{"compound": "LaYAl2O6", "space_group": "P4/mmm", "method": "GGA-PBE", "theoretical VBM–CBM gap [eV]": 3.13}
{"compound": "ReWS2Se2", "space_group": "P-6m2", "system": "+2% uniaxial strain along [1-100]", "method": "PBE+D3(BJ)", "density of states at the Fermi energy [states/eV per atom]": 0.483, "strain energy E_s [meV atom⁻¹]": 3.643, "axial stress under uniaxial loading (tensile positive) [GPa]": 3.313}
{"compound": "Ga2GeSiO7", "space_group": "Cm", "method": "r²SCAN+D3(BJ)-ATM", "atomic volume [Å³ per atom]": 10.9}
{"compound": "TaSSe", "space_group": "P21/m", "expt.": "TaSSe (phase not stated): band gap = 0 eV (a metal, no gap)", "method": "r2SCAN meta-GGA", "theoretical VBM–CBM gap [eV]": 0.00}
{"compound": "BST50 (BaSrTi2O6)", "space_group": "Amm2", "system": "+4.5% biaxial strain in the (001) plane", "method": "GGA-PBE", "maximum first-shell bond length around barium [angstrom]": 3.004, "strain perpendicular to the (001) plane [%]": -1.894}
{"compound": "Mg4GeSiO8", "space_group": "P3m1", "method": "MACE-MPA-0 (machine-learned potential)", "atomic volume [Å³ per atom]": 11.1}
{"compound": "Bi3SbSe3Te3", "system": "two-dimensional crystal", "method": "GGA-PBE", "E_vac − E_VBM [eV]": 5.37}
{"compound": "NiAs-type molybdenum mononitride", "space_group": "P63/mmc", "method": "RPBE", "remark": "doubtful", "⟨v_F⟩ [10⁵ m/s]": 3.620}
{"compound": "Ta2WCo9", "space_group": "R3m", "system": "+0.75% uniaxial strain along [11-20]", "method": "GGA-PBEsol", "DOS within ~0.4 eV of E_F [states/eV per atom]": 0.978, "strain energy E_s [meV atom⁻¹]": 0.747, "axial stress under uniaxial loading (tensile positive) [GPa]": 2.857}
{"compound": "LAO (LaAlO3)", "space_group": "R3", "expt.": "LaAlO3 (Pm-3m): volume = 11.11 Å³/atom (diffraction)", "method": "GGA-PBEsol", "atomic volume [Å³ per atom]": 12.4}
{"compound": "IrWO5", "space_group": "Amm2", "system": "-1% uniaxial strain along [010]", "method": "r2SCAN meta-GGA", "lattice parameter a [angstrom]": 3.761, "lattice constant b [angstrom]": 3.881, "c [angstrom]": 12.38, "calculated density [g cm⁻³]": 8.380, "mean nearest-neighbour distance [angstrom]": 1.881, "shortest bond length from O to its first coordination sphere [angstrom]": 1.780}
{"compound": "Ni3In2Bi2", "space_group": "C2/m", "method": "optB88-vdW", "theoretical VBM–CBM gap [eV]": 0.00}
{"compound": "ordered Al0.5Ga0.5N", "space_group": "P3m1", "system": "-1.5% uniaxial strain along [1-100]", "method": "WC", "average electron effective mass [mₑ]": 0.23}
{"compound": "InGaN2", "space_group": "P-4m2", "method": "SevenNet-0 (machine-learned potential)", "lowest zone-center optical phonon frequency (negative if imaginary) [1/cm]": 141.2}
{"compound": "fluorite-type silicon dioxide", "method": "non-SCC DFTB (tight binding)", "relative total energy (C2221 phase taken as zero) [meV atom⁻¹]": 1589}
{"compound": "In2Ga2SSe3", "space_group": "P3m1", "system": "-1% biaxial strain in the (0001) plane", "method": "PBE+D3(BJ)", "harmonic mean of the directional hole effective masses [mₑ]": 0.373, "strain energy E_s [meV atom⁻¹]": 1.679, "⟨σ_∥⟩ (tension positive) [GPa]": -0.951}
{"compound": "SrCaZr2O6", "space_group": "Imm2", "system": "at 5 GPa", "method": "rigid-ion Morse (force field)", "atomic volume [Å³ per atom]": 13.3}
{"compound": "ordered Zn0.5Hg0.5I2", "space_group": "P-4m2", "system": "+1.2% biaxial strain in the (001) plane", "method": "PET-OMat-S+D3(BJ) (machine-learned potential)", "atomic volume [Å³ per atom]": 38.1}
{"compound": "BaPbHf2O6", "space_group": "Amm2", "method": "GGA-PBE", "average electron effective mass [mₑ]": 0.91}
{"compound": "Fe2Co2Ni", "space_group": "C2/m", "method": "GGA-PBE", "DOS within ~0.2 eV of E_F [states/eV per atom]": 0.937, "electron spin polarization in an energy window around E_F [%]": -64.50, "largest local spin magnetic moment μ_spin [Bohr magnetons]": 2.599}
{"compound": "cubic potassium hexabromostannate", "space_group": "Fm-3m", "method": "GGA-PBEsol", "Voigt–Reuss–Hill shear modulus [GPa]": 6.54, "VRH Young's modulus [GPa]": 16.95, "single-crystal elastic constant C11 [GPa]": 19.55, "single-crystal elastic constant C12 [GPa]": 10.98, "single-crystal elastic constant C44 [GPa]": 8.69}
{"compound": "Y2HfNbO7", "space_group": "Cm", "method": "GGA-PBE", "calculated density [g cm⁻³]": 6.122, "mean nearest-neighbour distance [angstrom]": 2.082, "lattice parameter a [angstrom]": 27.83, "lattice constant b [angstrom]": 3.954, "c [angstrom]": 5.535, "conventional unit-cell parameter β [deg]": 91.39}
{"compound": "Sr3Sn2Te7", "space_group": "I4/mmm", "system": "at 2 GPa", "method": "GGA-PBEsol", "remark": "doubtful", "DOS within ~0.4 eV of E_F [states/eV per atom]": 0.361}
{"compound": "MoGePt", "space_group": "I4mm", "method": "GGA-PBE", "remark": "doubtful", "DOS within ~0.2 eV of E_F [states/eV per atom]": 0.202}
{"compound": "CoIr3", "space_group": "Pmmm", "method": "GGA-PBEsol", "total magnetic moment per atom [μ_B/atom]": 0.31}
{"compound": "Ni2BiSb", "space_group": "P-6m2", "system": "on the lattice of Pd2BiSb", "method": "GGA-PBE", "mean nearest-neighbour distance [angstrom]": 2.734, "mean bond length between the Ni site and its 8 nearest neighbours [angstrom]": 2.850}
{"compound": "fluorite-type LuH2", "space_group": "Fm-3m", "system": "-1% biaxial strain in the (001) plane", "method": "rSCAN", "DOS within ~0.2 eV of E_F [states/eV per atom]": 0.180, "⟨v_F⟩ [10⁵ m/s]": 7.698}
{"compound": "TiTaAl6", "space_group": "Cmmm", "method": "EAM (force field)", "incompressibility [GPa]": 96}
{"compound": "ordered Sc0.5In0.5N", "space_group": "R-3m", "method": "PET-OMAD-S+D3(BJ) (machine-learned potential)", "lowest zone-center optical phonon frequency (negative if imaginary) [1/cm]": 158.0}
{"compound": "CdZn2Se3", "space_group": "P3m1", "system": "P3m1 order with 17% unlike pairs", "method": "r2SCAN meta-GGA", "ΔH_f [eV per atom]": -0.79}
{"compound": "SnCdSSe", "space_group": "R3m", "method": "GGA-PBE", "ΔH_f [eV per atom]": -0.44}
{"compound": "nickel (Ni)", "expt.": "ordered moment = 0.6 μB (for Ni, reduced to saturation at 0 K)", "method": "DFT-LDA", "DOS within ~0.2 eV of E_F [states/eV per atom]": 1.594, "⟨v_F⟩ [10⁵ m/s]": 2.979, "electron spin polarization in an energy window around E_F [%]": -79.56, "largest local spin magnetic moment μ_spin [Bohr magnetons]": 0.629}